Computed values

SevenNet-0 (machine-learned potential) run on FeCoPdMn (Pmmm) (remark: doubtful: it relaxed to a cell whose proportions differ from the given one's by over 8%) finished: enthalpy of formation = 0.04 eV/atom
r2SCAN run on HfCoPdSi2 (Cmme) finished: cell volume per atom = 14.3 Å³/atom
PET-MAD-S 1.6 (machine-learned potential) run on w-InN, pressurized to 1.5 GPa finished: cell volume per atom = 15.4 Å³/atom; vs lab value: InN (P63mc) at ambient pressure: volume = 15.39 Å³/atom (diffraction)
LDA run on ordered Zr0.5Ti0.5Se2 (P2/m) finished: cell volume per atom = 21.9 Å³/atom; vs lab value: volume = 23.13 Å³/atom (diffraction)
PBE run on MgGeZn4O6 (P3m1) finished: directionally averaged hole effective mass (harmonic mean) = 3.084 m0
PBEsol run on Sr2AlTaO6 (P4/mmm), -2% biaxial strain in the (001) plane finished: unit-cell edge length a = 3.846 angstrom, unit-cell parameter c = 7.912 angstrom, theoretical density = 6.800 g/cm³, average nearest-neighbor distance = 2.063 angstrom, minimum first-shell distance around Ta = 1.923 angstrom, maximum distance from Ta to its first-shell neighbors = 1.977 angstrom
PBE run on Sr2ZrHfO6 (P4/mmm) finished: theoretical band gap = 3.44 eV
PBE run on SnGe2N4 (Imma), ε_biax = +1.5% in the (001) plane finished: cell volume per atom = 11.6 Å³/atom
PET-MAD-S 1.6 (machine-learned potential) run on InP (P4/nmm) (remark: doubtful: it includes the strain energy of another functional's geometry) finished: enthalpy of formation = 0.07 eV/atom; vs lab value: InP (F-43m): formation enthalpy = -88.7 kJ/mol (298 K)
PBE+D3(BJ) run on BiSb3SeTe5 (R3m), shear strain of +0.75% between the [100] and [010] directions finished: average nearest-neighbor distance = 3.005 angstrom, minimum first-shell distance around Bi = 2.892 angstrom, maximum distance from Bi to its first-shell neighbors = 3.215 angstrom
MACE-MPA-0 (machine-learned potential) run on ordered AlAs0.5Sb0.5 (R3m), ε_biax = -0.75% in the (0001) plane finished: energy relative to the unstrained structure = 1.097 meV/atom, half-trace of the in-plane stress tensor (compression negative) = -0.899 GPa
PBE run on FeBiP (P21/c) finished: enthalpy of formation = -0.12 eV/atom
MACE-MPA-0 (machine-learned potential) run on ordered Hf0.5Zr0.5C (R-3m), shear strain of +5.4% between the [0001] and [1-100] directions finished: energy relative to the unstrained structure = 22.61 meV/atom, τ_shear = 10.22 GPa
r2SCAN run on LaGa2 (P6/mmm), +1% biaxial strain in the (0001) plane finished: theoretical band gap = 0.00 eV; vs lab value: unstrained LaGa2 (P6/mmm): band gap = 0 eV (a metal, no gap)
PBEsol run on Ti3Co3Ge2Si (P-6) finished: DOS within ~0.2 eV of EF = 0.766 states/eV per atom
PBEsol run on CaTi4P6O24 (R-3) finished: unit-cell edge length a = 8.467 angstrom, unit-cell parameter c = 21.92 angstrom, theoretical density = 2.933 g/cm³, average nearest-neighbor distance = 1.602 angstrom, minimum first-shell distance around Ca = 2.406 angstrom, maximum distance from Ca to its first-shell neighbors = 2.406 angstrom; vs lab value: a = 8.375, c = 22.061 Å (NaSiCON type)
mBJ run on ordered Mg0.5Zn0.5O (C2/m) finished: theoretical band gap = 3.93 eV; vs lab value: Mg0.5Zn0.5O (alloy): band gap = 4.5 eV (film, metastable solid solution)
PBE run on Sr2HfTiO6 (P4/mmm), at 20 GPa finished: unit-cell edge length a = 5.524 angstrom, unit-cell parameter c = 3.936 angstrom, theoretical density = 6.880 g/cm³, average nearest-neighbor distance = 2.091 angstrom, minimum first-shell distance around Hf = 1.968 angstrom, maximum distance from Hf to its first-shell neighbors = 2.010 angstrom
TPSS run on SnSi3C2Ge2 (P3m1) (remark: doubtful: it includes the strain energy of another functional's geometry) finished: enthalpy of formation = 0.19 eV/atom
r2SCAN run on LuGe2 (Cmmm), ε_biax = -1% in the (100) plane finished: cell volume per atom = 19.8 Å³/atom
GFN1-xTB (tight binding) run on TiO (Fm-3m) finished: cell volume per atom = 10.2 Å³/atom; vs lab value: volume = 9.89 Å³/atom (diffraction)
HSE03 run on ordered Ge0.25Si0.75 (R3m), +2% biaxial strain in (0001), no Poisson relaxation finished: theoretical band gap = 0.90 eV
LAK run on LiMoS2 (R-3m) finished: DOS within ~0.2 eV of EF = 0.558 states/eV per atom, ⟨vF⟩ = 4.043 10⁵ m/s
rev-vdW-DF2 run on 2H-WSe2 (P63/mmc) finished: lowest optical-branch frequency at the BZ center (negative for an imaginary mode) = 13.28 1/cm